With DFT-r2SCAN, we obtain for GePb3C3Sn [Pmm2] a density of states within about 0.2 eV of the Fermi energy of 0.155 states/eV per atom. Measurements on SiC (3C (zinc blende), F-43m) find a highest zone-centre phonon of 797.5 cm⁻¹ (292 K, FTIR reflectance). Calculations on SiC [No. 166] with DFT-PBE (remark: without LO-TO splitting) yield a top zone-centre optical mode of 877 cm^-1. Calculations on Na₆Cl₅Br [No. 65] with DFT-PBE yield a G_Hill of 13.85 GPa, an E_Hill of 34.70 GPa, a Voigt-Reuss-Hill Poisson ratio ν_VRH of 0.253, a polycrystalline longitudinal sound velocity of 4.262 km s⁻¹ and a polycrystalline shear wave velocity of 2.451 km s⁻¹. Calculations on ordered Cd₀.₃₇₅Mg₀.₆₂₅ [No. 25] with PET-MAD-S 1.6 (machine-learned potential) (remark: without LO-TO splitting) yield a top zone-centre optical mode of 274 cm^-1. With WC, we obtain for InAl₅N₆ [No. 8] a volume of 11.3 Å³/atom. With DFT-PBEsol, we obtain for ordered Ba₀.₅Sr₀.₅ZrO₃ [No. 121] a ΔH_f of -3.41 eV/atom. Calculations on MgTe3 [P-421m] with DFT-PBE yield an average electron effective mass of 0.20 mₑ. Calculations on CoNi₃Si₈ [No. 65] (ε_[010] = +1.5%, uniaxial) with GFN1-xTB (tight binding) yield a strain energy of 0.208 meV per atom and a uniaxial stress σ (positive in tension) of 0.178 GPa. With DFT (LDA), we obtain for 1T-TiTe₂ (with the lattice vectors of ZrTe₂) a density of states within about 0.2 eV of the Fermi energy of 0.492 states/eV per atom and a ⟨v_F⟩ of 3.748 10⁵ m/s. Experiment gives SiO2 (amorphous) an electron mass of 0.5 m_e (film, tunnelling effective mass, thermally grown thin oxide, Fowler-Nordheim tunnelling). Calculations on SiO2 [Cc] (-3.6% uniaxial strain along [010], other dimensions held) with rev-vdW-DF2 yield an average electron effective mass of 0.52 mₑ. With DFT-PBE, we obtain for ordered PtIn₁.₅Ga₀.₅ [No. 115] (under 4.5 GPa) a volume of 20.6 Å³/atom. Calculations on In2AsP [P-4m2] with GFN1-xTB (tight binding) yield a volume of 27.2 Å³/atom. Calculations on Hf₂TiSiO₈ [No. 35] (under biaxial strain of -2% in the (100) plane) with PET-OMat-S (machine-learned potential) yield a volume of 10.6 Å³/atom. With DFT-PBE, we obtain for a nanosheet of HfSe₃ (with the lattice vectors of HfTe₃) a calculated band gap of 0.77 eV. With DFT-PBEsol, we obtain for Ba₂SrTi₃O₉ [No. 38] a volume of 12.4 Å³/atom. With AM05, we obtain for SrHfRu2Ge2 [Pmn21] (-1% uniaxial strain along [010]) a density of states within about 0.4 eV of the Fermi energy of 0.600 states/eV per atom. With WC, we obtain for GaInO₃ [No. 161] (under biaxial strain of +3% in the (0001) plane) a hole effective mass (harmonic mean over directions) of 1.654 mₑ, a strain energy of 22.80 meV per atom and an average in-plane stress (σ_xx + σ_yy)/2 (tensile > 0) of 10.54 GPa. Calculations on TiWRu₂ [No. 123] with MACE-MPA-0 (machine-learned potential) (remark: without LO-TO splitting) yield a top zone-centre optical mode of 271 cm^-1. Calculations on ordered Sn₀.₅Ge₀.₅O₂ [No. 65] (ε_[100] = +1%, uniaxial) with CHGNet 0.3.0 (machine-learned potential) yield a volume of 11.2 Å³/atom. Calculations on ScTiTaO6 [P42nm] with DFT-PBE (remark: without LO-TO splitting) yield a top zone-centre optical mode of 805 cm^-1. Calculations on InGe₂SbSe₅ [No. 156] with DFT-HSE06 yield a calculated band gap of 0.87 eV. When unstrained Nb0.1Ti0.9 (alloy) is measured, the band gap is 0 eV (a metal, no gap). With DFT-r2SCAN, we obtain for Ti₉Nb [No. 187] (ε_[0001] = -1.5%, uniaxial) a calculated band gap of 0.00 eV. With PET-OMat-S (machine-learned potential), we obtain for MgSn3O4 [Amm2] a lowest zone-center optical phonon frequency (negative if imaginary) of 54.98 cm^-1. With r2SCAN+rVV10, we obtain for CuZn₂O₃ [No. 119] a density of states within about 0.2 eV of the Fermi energy of 0.348 states/eV per atom, a spin polarization ratio near the Fermi energy of -97.33 % and a maximum spin magnetic moment on a single atom of 0.610 μB.